Q: What does rVV10 give for Po3Se4S2 in P1, no. 1?
A: The volume is 28.9 Å³ per atom.

Task: estimate the optB88-vdW result for In2GaZnAu4Ba2 in C222, no. 21 (under biaxial strain of +2% in the (001) plane).
Answer: volume 26.0 Å³ per atom

Experiment gives unstrained CaWO4 (I41/a) a volume of 13.03 Å³/atom (diffraction).
Task: estimate the DFT (PBEsol) result for calcium wolframate in I41/a, no. 88 (+3% uniaxial deformation along [001]).
Answer: volume 13.0 Å³ per atom

Experimentally, NbS (P-6m2) has a volume of 15.55 Å³/atom (diffraction).
Task: estimate the DFT (PBEsol) result for niobium(II) sulfide in P-6m2, no. 187.
Answer: volume 15.2 Å³ per atom

In the lab, unstrained GdTaO4 (P2/c) shows a volume of 12.61 Å³/atom (diffraction).
Q: What does DFT (PBEsol) give for GdTaO4 in P2/c (+1% biaxial strain in the (001) plane)?
A: The volume is 12.6 Å³ per atom.

Q: What does DFT (PBEsol) give for Rb3CuI2 in Immm (+0.5% biaxial strain in the (001) plane)?
A: The volume is 46.9 Å³ per atom.

Task: estimate the hybrid DFT (HSE06) result for Sn4Cu2Ni in C2/m, no. 12 (-1% uniaxial deformation along [001]).
Answer: volume 19.0 Å³ per atom

Task: estimate the SevenNet-0 (machine-learned potential) result for Al2ScYN4 in R3m, no. 160 (under biaxial strain of -2.4% in the (10-10) plane).
Answer: volume 10.8 Å³ per atom

Q: What does hybrid DFT (HSE06) give for YNiSi in P4/nmm?
A: The volume is 17.7 Å³ per atom.

Experiment gives Au (Fm-3m) a volume of 16.88 Å³/atom (293 K, diffraction).
Q: What does rSCAN give for 4H-Au in P63/mmc (started as P63/mmc)?
A: The volume is 17.6 Å³ per atom.

Q: What does MACE-MPA-0 (machine-learned potential) give for ordered Sc0.75Al0.25N in Pm-3m, no. 221 (under 20 GPa)?
A: The volume is 10.1 Å³ per atom.

Task: estimate the BEEF-vdW result for W2IrNi in Pmm2 (+3% uniaxial strain along [100]).
Answer: volume 14.7 Å³ per atom

Task: estimate the DFT (r2SCAN) result for ZrSrBa5O8 in Immm, no. 71.
Answer: volume 20.3 Å³ per atom

Q: What does PET-OMAD-S+D3(BJ) (machine-learned potential) give for Cu2NaKSe2 in P-3m1, no. 164 (under biaxial strain of -2% in the (0001) plane)?
A: The volume is 19.5 Å³ per atom.

Q: What does HSEsol give for Nb2AlB6 in P6/mmm, no. 191?
A: The volume is 8.7 Å³ per atom.

Q: What does SevenNet-l3i5 (machine-learned potential) give for LuSbO4 in C2/m, no. 12?
A: The volume is 15.1 Å³ per atom.

Q: What does DFT (LDA) give for LiNbPtHg in F-43m?
A: The volume is 15.4 Å³ per atom.

Task: estimate the HSE12 result for Al2Ga2ScN5 in R3m, no. 160 (under biaxial strain of +0.5% in the (0001) plane).
Answer: volume 11.6 Å³ per atom

Q: What does DFT (PBEsol) give for MoNbTa4C3 in P3m1, no. 156?
A: The volume is 13.4 Å³ per atom.

Q: What does HISS give for AlFe3Ge2 in Cmmm, no. 65 (remark: doubtful)?
A: The volume is 15.5 Å³ per atom.

Task: estimate the PET-MAD-S 1.6 (machine-learned potential) result for TiSnO4 in I41/amd.
Answer: volume 12.1 Å³ per atom

Measurements on RbCaH3 (Pm-3m) find a volume of 18.80 Å³/atom (diffraction).
Task: estimate the DFT (LDA) result for cubic perovskite rubidium calcium hydride.
Answer: volume 17.1 Å³ per atom

Task: estimate the r2SCAN+SOC result for V4CN in P-3m1, no. 164.
Answer: volume 10.6 Å³ per atom

Task: estimate the r2SCAN+rVV10+SOC result for GaB4AsP3Sb in P1.
Answer: volume 14.6 Å³ per atom

Task: estimate the hybrid DFT (HSE06) result for AgNaO2 in C2/m, no. 12.
Answer: volume 13.2 Å³ per atom

Q: What does DFT (r2SCAN) give for Ta2Nb2As5P3 in P1?
A: The volume is 17.4 Å³ per atom.

Q: What does DFT (r2SCAN) give for ZnAgCuSiSTe3 in P1, no. 1 (under biaxial strain of +0.8% in the (001) plane)?
A: The volume is 25.9 Å³ per atom.

Task: estimate the DFT (PBEsol) result for Y2In3SbTe6 in Cm, no. 8.
Answer: volume 32.4 Å³ per atom

Task: estimate the r2SCAN-L result for Ca2GaSi in Amm2.
Answer: volume 24.6 Å³ per atom

Task: estimate the DFT (r2SCAN) result for Sb3AsN4O4 in P1.
Answer: volume 18.7 Å³ per atom

Q: What does HSE06+D3(BJ) give for PtSnS2Te2 in P3m1, no. 156?
A: The volume is 23.3 Å³ per atom.

Task: estimate the hybrid DFT (HSE06) result for AuAgPt8 in P2/m, no. 10.
Answer: volume 15.5 Å³ per atom